At the HSE06 level, beryllium orthosilicate (Be2SiO4) in R-3 shows a theoretical bandgap energy of 7.89 eV. As measured, it has a band gap of 8.5 eV (single crystal, 300 K, estimate from VUV reflection and luminescence excitation spectra).

According to HSE06, Ca7V3N9 in P21/m has a theoretical bandgap energy of 1.23 eV.

According to HSE06, RbEuMnO3 in Cmcm has a theoretical bandgap energy of 1.74 eV.

According to HSE06, YAlGeO5 in C2/c has a theoretical bandgap energy of 5.29 eV.

According to HSE06, ZnTi2Sn2O7 in C2/c has a theoretical bandgap energy of 3.84 eV.

According to HSE06, Na4MoO5 in I4 has a theoretical bandgap energy of 4.41 eV.

According to r²SCAN+U, RbPb2NpI8 in P2/m has a theoretical bandgap energy of 2.52 eV.

According to r²SCAN, Mg4In3Ga3 in I-43d has a theoretical bandgap energy of 0.00 eV.

According to HSE06, CsNpVI6 in P312 has a theoretical bandgap energy of 3.51 eV.

At the r²SCAN+rVV10 level, C12H9F6N4P in P21 shows a theoretical bandgap energy of 4.01 eV.

At the HSE06 level, Ni3PdSe6 in R3 shows a theoretical bandgap energy of 0.00 eV.

According to HSE06, Rb2Sn2SeS2 in C2/m has a theoretical bandgap energy of 0.87 eV.